At the PBEsol level, TaNb2VO8 (P2/m) (-1.5% equibiaxial strain in (100)) shows a density of electronic states g(E) within roughly 0.4 eV on either side of the Fermi level of 0.435 states/eV per atom, a near-E_F spin polarization of 33.86 %, a largest on-site spin moment of 1.660 Bohr magnetons, an energy difference ΔE with respect to the unstrained lattice of 3.370 meV/atom and a mean in-plane stress (negative in compression) of -3.209 GPa.

At the LDA level, SnGe2SiO8 (Cmmm) shows a directionally averaged hole effective mass (harmonic mean) of 1.404 m0.

According to PBEsol, FeBa2TeO6 (I4/mmm) has a density of electronic states g(E) within roughly 0.4 eV on either side of the Fermi level of 0.218 states/eV per atom, a near-E_F spin polarization of -85.85 % and a largest on-site spin moment of 3.652 Bohr magnetons.

According to r2SCAN, InGa2Al3As6 (Pm) has a density ρ of 4.582 g/cm^3, an average nearest-neighbor distance of 2.464 Å, a lattice constant a of 7.032 Å, a unit-cell parameter b of 4.064 Å, a length of lattice vector c of 9.953 Å and a lattice parameter β (conventional cell) of 90.01 °.

According to MACE-MPA-0 (machine-learned potential), V3Hf3C4 (P3m1) has a lowest optical phonon frequency at Γ (imaginary shown as negative) of -51.86 cm-1.

In the lab, unstrained ZrO2 (monoclinic, P21/c) shows a smallest direct gap of 5.3 eV (electron energy loss spectroscopy). According to HSE06@PBE, monoclinic zirconium oxide (+3% equibiaxial strain in (001)) has a calculated E_g^dir of 5.521 eV.

Measurements on CdIn2Se4 (α, P-42m) at ambient pressure find a smallest direct gap of 1.64 eV (optical absorption). At the B3LYP level, cadmium indium selenide (CdIn2Se4) (I-42m) (at 3 gigapascals) shows a calculated E_g^dir of 1.839 eV.

According to LDA, NaK2As (P63/mmc) has an enthalpy of formation of -0.43 eV atom⁻¹.

At the PBEsol level, aluminium oxide (Al2O3) (R-3) (-1.5% equibiaxial strain in (0001)) shows a directionally averaged hole effective mass (harmonic mean) of 1.792 m0, an energy difference ΔE with respect to the unstrained lattice of 6.935 meV/atom and a mean in-plane stress (negative in compression) of -8.367 GPa.

At the PET-OMat-S (machine-learned potential) level, SiGe9 (Imm2) shows an enthalpy of formation of 0.01 eV atom⁻¹.

When unstrained HfN (Fm-3m) is measured, the shear modulus is 141 GPa (isotropic average) and the C44 is 150 GPa (295 K, neutron scattering). When unstrained HfN (rock salt, Fm-3m) is measured, the C12 is 119 GPa. According to PBEsol, hafnium mononitride (HfN) (Fm-3m) (same cell size and shape as InN) has a density of electronic states g(E) within roughly 0.2 eV on either side of the Fermi level of 0.337 states/eV per atom, an average v_F of 10.12 10⁵ m/s, a polycrystalline shear modulus in the Voigt-Reuss-Hill approximation of 128.0 GPa, a single-crystal elastic constant C12 of 82.66 GPa, a single-crystal elastic constant C44 of 106.0 GPa and a polycrystalline shear wave velocity of 3.163 km/s.

At the MACE-MPA-0 (machine-learned potential) level, RuH3 (R-3c) (remark: doubtful: it relaxed to a cell whose proportions differ from the given one's by over 8%) shows an atomic volume of 6.6 Å³ per atom.

According to PET-OMAD-S+D3(BJ) (machine-learned potential), Cd2ZnTe3 (I-4m2) (-3% uniaxial strain along [001]) (remark: without LO-TO splitting) has a highest optical phonon frequency at Γ of 186 cm-1.

At the PBE level, Al2Sc3N5 (C2/m) shows an enthalpy of formation of -1.50 eV atom⁻¹.

At the PBEsol level, galaxite (manganese aluminum oxide) shows an electron effective mass m* of 0.37 m0.

At the rev-vdW-DF2 level, Hf2MoRu3Si3 (Amm2) shows an atomic volume of 15.1 Å³ per atom.

According to MACE-MPA-0 (machine-learned potential), SnGeSeTe (R3m) (+1.5% biaxial strain in the (0001) plane) has an energy difference ΔE with respect to the unstrained lattice of 1.815 meV/atom and a mean in-plane stress (negative in compression) of 0.678 GPa.

According to PBE, Be3TlPBi2 (P-6m2) has an enthalpy of formation of 0.15 eV atom⁻¹.

Experiment gives SnO2 (P42/mnm) a band gap of 3.6 eV (300 K, optical). At the HSE06@PBE level, stannic oxide (SnO2) (C2/c) shows a calculated E_g of 2.75 eV.

According to PBE, AlTlPAs (P3m1) has an atomic volume of 25.7 Å³ per atom.

According to MACE-MPA-0 (machine-learned potential), Ti2ZrPb3O9 (Cmmm) has an atomic volume of 13.4 Å³ per atom.

According to rigid-ion Morse (force field), scandium orthoaluminate (ScAlO3) (C2/m) (remark: without LO-TO splitting) has a highest optical phonon frequency at Γ of 867 cm-1.

According to PBE, GaAlBN3 (P3m1) (on the lattice of InAlBN3) has an average nearest-neighbor distance of 1.810 Å and an average of the 4 shortest interatomic distances from the Ga site of 1.992 Å.

At the PBEsol level, Ta6GeSi (Pm-3) (-2% biaxial strain in the (001) plane) shows a density of electronic states g(E) within roughly 0.2 eV on either side of the Fermi level of 0.979 states/eV per atom, an energy difference ΔE with respect to the unstrained lattice of 17.65 meV/atom and a mean in-plane stress (negative in compression) of -8.890 GPa.

At the PBEsol level, ZrSi2O6 (C222) shows an atomic volume of 17.1 Å³ per atom.

At the rSCAN level, 2H-elemental silver (initially HCP) shows a density of electronic states g(E) within roughly 0.2 eV on either side of the Fermi level of 0.266 states/eV per atom and an average v_F of 14.37 10⁵ m/s.

When unstrained Te (P3221) is measured, the highest zone-centre phonon is 141 cm⁻¹ (Raman at room temperature). At the PBEsol+D3(BJ) level, t-tellurium (+2% equibiaxial strain in (0001)) (remark: without LO-TO splitting) shows a highest optical phonon frequency at Γ of 129 cm-1.

According to MEAM (force field), MnFe2Co (Pmmm) (remark: without LO-TO splitting) has a highest optical phonon frequency at Γ of 307 cm-1.

According to GW (G₀W₀@PBE), Al2GaScN4 (P-42m) (at 15 gigapascals) has a calculated E_g^dir of 4.696 eV.

At the PET-MAD-S 1.6 (machine-learned potential) level, InTlN2 (P3m1) (-1% equibiaxial strain in (10-10)) shows an atomic volume of 16.4 Å³ per atom.

According to PBE+U, Mn4OF6 (Ccce) has a largest on-site spin moment of 4.660 Bohr magnetons.

Experimentally, LiTaO3 (R3c) has a band gap of 4.6 eV. According to GW (G₀W₀@PBE), cubic perovskite lithium metatantalate has a calculated E_g of 3.68 eV.